Computed values

| Compound | Symmetry | Case | Theory | Result | experimental value |
|---|---|---|---|---|---|
| ScCu3Se3 | R-3 | at 10 GPa | GGA-PBEsol | average volume per atom 16.0 Å^3/atom | - |
| HfSSe | P2/m | - | PET-OMat-S+D3(BJ) (machine-learned potential) | average volume per atom 23.0 Å^3/atom | - |
| InAl5P2As4 | Pmm2 | - | SCAN | calculated direct gap Eg,dir 1.672 eV | - |
| hafnium monosilicide (HfSi) | Pm3̄m, No. 221 | - | MACE-MPA-0 (machine-learned potential) | average volume per atom 18.2 Å^3/atom | HfSi (Pnma): volume 16.97 Å³/atom (diffraction) |